DFT results

## Cr₂HgN (space group Pmmn, no. 59)
DFT (r2SCAN) results
magnetic moment: 1.19 μB per atom

## Mg2GdAg (space group I4/mmm)
vdW-DF2 results
magnetic moment: 0.00 μB per atom

## Mn₆CoPtNi₄ (space group Amm2, no. 38)
DFT (r2SCAN) results
magnetic moment: 2.39 μB per atom

## WV₂Se₄Te₂ (space group P3m1, no. 156), moments aligned ferromagnetically
DFT (LDA) results
magnetic moment: 0.16 μB per atom

## TlNiInF₆ (space group P312, no. 149)
SCAN+rVV10 results
magnetic moment: 0.22 μB per atom

## CrPd₅Cu₂ (space group I4/mmm, no. 139), at the lattice parameters of CrNi₅Cu₂
DFT (r2SCAN) results
magnetic moment: 0.35 μB per atom

## B1 TbTe, (110) in-plane biaxial strain of +2%, no out-of-plane cell relaxation
LDA (VWN) results
magnetic moment: 2.77 μB per atom

## Nb₇Ni (space group Im-3m, no. 229), at the lattice parameters of V₇Ni
WC results
magnetic moment: 0.00 μB per atom

## NiPd₂Fe (space group P4/mmm, no. 123), (001) biaxial strain, ε = +2%
MVS results
magnetic moment: 1.19 μB per atom

## Na₂ScTiO₄ (space group P2/m, no. 10)
optB88-vdW results
magnetic moment: 0.12 μB per atom

## C₁₀H₂CuF₁₂O₄ (space group P-1, no. 2)
optPBE-vdW results
magnetic moment: 0.03 μB per atom

## ordered Cd₂Mn₃Te₀.₅S₁.₅Se₃ (space group Pm, no. 6), moments aligned ferromagnetically
hybrid DFT (HSE06) results
magnetic moment: 1.50 μB per atom

## Fe₂Sb₃ (space group R-3c, no. 167), (0001) in-plane biaxial strain of +1.5%, no out-of-plane cell relaxation
r2SCAN+rVV10 results
magnetic moment: 0.91 μB per atom

## C15 UAl₂, uniaxial ε_[001] = +2.4%, ε⊥ = 0
DFT-PBEsol results
magnetic moment: 0.81 μB per atom

## RbCuCoTe₂ (space group I-4m2, no. 119), at the lattice parameters of RbCuMnTe₂
DFT (LDA) results
magnetic moment: 0.48 μB per atom

## ReNiSn (space group P-43m)
DFT-PBEsol results
magnetic moment: 0.06 μB per atom

## Tl₂CuMnCl₆ (space group C2/m, no. 12), two-up, one-down spin sequence
HSE12 results
magnetic moment: 0.20 μB per atom

## Mn₂CoGe (space group F-43m, no. 216), at 16 GPa
PBEsol+SOC results
magnetic moment: 0.75 μB per atom
lab value: Mn2CoGe (F-43m) at ambient pressure: saturation moment per atom = 0.7475 μB (polycrystal, 5 K, SQUID)

## Zr₆FeCu₅ (space group Immm, no. 71), at the lattice parameters of Zr₆FeCd₅
DFT (r2SCAN) results
magnetic moment: 0.23 μB per atom

## Fe₃CoMn₂ (space group C2/m, no. 12), (001) in-plane biaxial strain of +1.6%, no out-of-plane cell relaxation
hybrid DFT (HSE06) results
magnetic moment: 2.93 μB per atom

## DyPo (space group R-3m), +2.4% biaxial strain in the (11-20) plane, other dimensions held
DFT-PBEsol results
magnetic moment: 0.00 μB per atom

## Fe₂RuNi₂Cu (space group C2, no. 5), parallel spin configuration
LDA (VWN) results
magnetic moment: 0.74 μB per atom

## CoNi₆AgAl₈ (space group Cmmm, no. 65)
PBEsol+SOC results
magnetic moment: 0.02 μB per atom

## RbNaIrF₆ (space group P312, no. 149)
PBEsol+SOC results
remark: doubtful
magnetic moment: 0.04 μB per atom

## Sc2MnNi3 (space group Cmmm), -0.8% uniaxial strain along [001]
DFT-PBEsol results
magnetic moment: 0.66 μB per atom

## LiFeBr2I2 (space group C2)
WC results
magnetic moment: 0.00 μB per atom

## NaAu3VTe4 (space group P-43m)
r2SCAN+SOC results
magnetic moment: 0.11 μB per atom

## ZrCo₂Al (space group Fm-3m, no. 225)
rev-vdW-DF2+SOC results
magnetic moment: 0.24 μB per atom
lab value: saturation moment per atom = 0.152 μB (L2_1)

## RbMnBi (space group P4/nmm, no. 129)
PBEsol+SOC results
remark: not the ground state
magnetic moment: 1.50 μB per atom

## Fe₂TlTe₃ (space group Cmcm, no. 63), AFM ↑↓↑↓
MS0 results
magnetic moment: 0.00 μB per atom

## γ′-TiCo₃, [111] axis strained uniaxially by +0.75%
TASK results
remark: doubtful
magnetic moment: 0.70 μB per atom

## MoAu₅ (space group P2/m, no. 10), (001) biaxial strain, ε = +0.8%
hybrid DFT (HSE06) results
magnetic moment: 0.00 μB per atom